DFT results

ordered ScGa₀.₅Al₀.₅O₃ (Cm, #8) by HSEsol -> calculated band gap Eg 4.5 eV
Ge₂Si₉C (P3m1, #156), -0.8% biaxial strain in the (0001) plane by GFN1-xTB (tight binding) -> cell volume per atom 21 Å^3/atom
cubic calcium fluoride, +1.2% biaxial strain in the (001) plane by rev-vdW-DF2 -> cell volume per atom 14 Å^3/atom; vs expt.: unstrained CaF2 (Fm-3m): volume = 13.59 Å³/atom (diffraction)
BeZnS₂ (P3m1, #156), +3% biaxial strain in the (0001) plane by DFT-PBE -> static dielectric constant 9
NiPt (R-3m), +4.5% shear strain between [0001] and [11-20] by MEAM (force field) -> E_strained − E_unstrained 6.097 meV atom⁻¹, shearing stress (τ) 3.293 GPa
mu-Ta₇Fe₆, -0.8% biaxial strain in the (0001) plane by DFT-PBEsol -> perpendicular strain ε⊥ along the (0001) normal 0.795 %
HfNiSi (F-43m), at 4 GPa by DFT (r2SCAN) -> minimum optical phonon frequency ω_min at the Γ point (imaginary modes negative) 252.7 1/cm
LaO (Fm-3m) by DFT-PBEsol -> bulk modulus 141 GPa
Mg4SiGe (R-3m), +0.8% biaxial strain in the (0001) plane by DFT-PBE -> perpendicular strain ε⊥ along the (0001) normal -0.330 %
Zr₂VRu₃Si₃ (Amm2, #38), -3% uniaxial strain along [100] by DFT-PBEsol -> unit-cell parameter a 3.528 Å, lattice constant b 11.21 Å, c 6.685 Å, mass density 7.796 g cm⁻³, mean nearest-neighbour distance 2.498 Å, min. Zr–1NN distance 2.722 Å
SrRu2NbO6 (Fm-3m) by SevenNet-0 (machine-learned potential) -> heat of formation -1.1 eV atom⁻¹
VMn₂Al (P4/mmm, #123) by DFT (LDA) (remark: doubtful: the average over energy may be far from the value at the Fermi level itself, and can even change the other way) -> spin polarization ratio near the Fermi energy -62.67 %
Fe₃NiB₂ (Fmm2, #42) by AM05 -> net magnetization 0.9 μ_B/atom
NbNiAl₂ (I4̄m2, #119) by PET-OMat-S (machine-learned potential) -> minimum optical phonon frequency ω_min at the Γ point (imaginary modes negative) 140.4 1/cm
HfSnS₄ (C2/m, #12) by vdW-DF-cx -> average DOS within approximately ±0.4 eV of the Fermi level 0.104 states/eV per atom
gallium trichloride (GaCl₃), isolated sheet by hybrid DFT (HSE06) -> calculated minimum direct band gap 5.359 eV